Calculated properties

isotropic Eliashberg theory in PBEsol run on LiCoGa2 (Fm-3m) finished: isotropic Eliashberg Tc = 0.3 K
DFT-LDA run on SrCo2P2 (I4/mmm) finished: magnetization M = 0.0 μ_B/atom
hybrid DFT (HSE06) run on orthorhombic Ca2Si finished: calculated E_gap = 0.7 eV [lab value: band gap 0.9 eV (298 K)]
DFT (r2SCAN) run on α-AgAlO2 finished: maximum zone-center phonon frequency without the nonanalytic correction = 712 cm-1, position of the strongest IR band = 481 cm-1, relative contribution of the strongest band to the total infrared intensity = 60 %, maximum IR mode intensity = 1655 km/mol per formula unit, volume-normalized sum of all IR mode intensities = 62.73 km/mol per Å³ [lab value: highest zone-centre phonon 711 cm⁻¹ (3-layer polytype, powder, Raman)]
DFT (r2SCAN) run on Tl3Se4 (Fd-3m) finished: density = 7.27 g/cm^3, cohesive energy (E_coh) = 2.53 eV/atom, DOS at EF = 0.36 per eV per atom
DD-RSH-CAM run on HBO2 (R3) finished: calculated smallest vertical gap relative to the band gap Eg, both from DD-RSH-CAM = 0.25 eV
hybrid DFT (HSE06) run on Rb6W2MoO12 (Fddd, no. 70) finished: calculated E_gap = 6.0 eV
DFT (r2SCAN) run on MgMoPt (F-43m, no. 216) finished: formation energy from the elements = 0.0 eV/atom